1. MgIn2 (Cm), (010) surface, 5.0 Å film: WC (remark: doubtful) density of states N(E) averaged over approximately EF ± 0.2 eV 0.337 states/eV per atom
2. Ti2Ag (I4/mmm): PBEsol+DMFT largest screened d-shell local moment in the paramagnetic phase 0.122 μ_B, largest instantaneous d-shell magnetic moment 1.678 μ_B
3. Mg2Zn4SSe5 (P3m1), neutral Zn-on-Mg antisite (Zn(Mg)) (site 1 of 2), relative to the pure elements, supercell of 48 atoms: PBEsol E_f 1.05 eV
4. SrAuF4 (I4/mcm), Cl on the F site (Cl(F)), 1 in every 16 substituted: r2SCAN unit cell dimension a 5.930 angstrom, lattice constant c 11.26 angstrom, d_avg (doped site to nearest atom) 2.291 angstrom, ΔV/V (per-atom volumes) 3.895 %
5. (100) Co2PtNi4 surface (Imm2), film 6.3 angstroms in thickness: WC magnetization M 1.00 μ_B/atom
6. ordered ZnS0.75Se0.25 (No. 26), B dopant on a Zn site (site 2 of 4), 1 of 16 replaced: HSE06 (remark: doubtful) cell spin magnetic moment 0.500 μ_B, max. atomic spin moment ms 0.086 μ_B
7. Sc3HfCu2 (P4mm): PBEsol density of states N(E) averaged over approximately EF ± 0.2 eV 1.314 states/eV per atom, spin polarisation of the electronic states near the Fermi level 13.52 %, modulus of rigidity (Hill average) 38.89 GPa, Young's modulus (Voigt–Reuss–Hill average) 101.2 GPa, elastic constant C11 136.0 GPa, elastic constant C12 53.50 GPa
8. LaAu2Ge2 (I4/mmm): r2SCAN unit cell dimension a 4.468 angstrom, lattice constant c 10.49 angstrom [experimental value: a = 4.422, c = 10.45 Å (ThCr2Si2-type tetragonal, 300 K, powder XRD)]
9. rubidium copper trichloride (I4/mmm), neutral Cl-on-Cu antisite (Cl(Cu)) (4-fold site), relative to the pure elements, supercell of 30 atoms: r2SCAN (remark: doubtful: the cells may be in different spin or electronic states, so their differences needn't come from the stated change) E_f 2.34 eV
10. cubic germanium telluride: rev-vdW-DF2 cell volume per atom 26.8 Å^3/atom [experimental value: volume = 26.81 Å³/atom (diffraction)]
11. AgInSe2O8 (C2/m), neutral O vacancy (V(O)) (site 1 of 3), 36-atom supercell: evGW0@PBEsol theoretical largest energy gap near the Fermi level 4.151 eV, theoretical energy gap between occupied and unoccupied states 4.151 eV
12. PdTl2F6 (P-3m1), Pb substituting for Tl, 1 in 6: HSE12 theoretical largest energy gap near the Fermi level 2.596 eV, theoretical energy gap between occupied and unoccupied states 0.275 eV, cell spin magnetic moment 1 μ_B, max. atomic spin moment ms 0.245 μ_B